Calculated properties

Task: estimate the PBE result for monoclinic CrKAs₂O₇ in C2.
Answer: maximum local spin moment 3.043 Bohr magnetons

Task: estimate the HSE06 result for LaYFe2O6 in P4/mmm.
Answer: maximum local spin moment 4.262 Bohr magnetons

Task: estimate the r2SCAN+rVV10 result for tetragonal Cu₂SiO₄ in I4̄2m (remark: not the ground state).
Answer: maximum local spin moment 0.689 Bohr magnetons

Q: What does PBE give for trigonal Fe₄VSc in P3̄m1?
A: The maximum local spin moment is 1.800 Bohr magnetons.

Q: What does PBEsol give for orthorhombic NbTaCrC₃ in Amm2 (ferromagnetically ordered)?
A: The maximum local spin moment is 1.941 Bohr magnetons.

Task: estimate the PBE result for tetragonal RuTiBa₂O₆ in P4/mmm ((001) biaxial strain, ε = -1%) (remark: doubtful).
Answer: maximum local spin moment 0.280 Bohr magnetons

Task: estimate the r2SCAN result for Mn4SnSiO8 in I-4m2.
Answer: maximum local spin moment 4.500 Bohr magnetons

Q: What does vdW-DF-C09 give for monoclinic chromium(II) iodide in P2₁ (ε_biax = +4.5% in the (010) plane, all other strains zero)?
A: The maximum local spin moment is 3.809 Bohr magnetons.
Experiment gives unstrained CrI2 (Cmc21) an ordered moment of 2.95 μB (for Cr, 8 K, time-of-flight neutron powder diffraction).

Q: What does PBE give for tetragonal Mn₉B₂Ge₄ in I4̄2m?
A: The maximum local spin moment is 2.470 Bohr magnetons.

Q: What does RPBE give for monoclinic Ti₂Cl₃I₃ in Pm?
A: The maximum local spin moment is 0.000 Bohr magnetons.

Task: estimate the PBE result for CrMnV2O8 in C2/m.
Answer: maximum local spin moment 3.632 Bohr magnetons

Task: estimate the r2SCAN result for spherocobaltite (cobalt carbonate).
Answer: maximum local spin moment 2.585 Bohr magnetons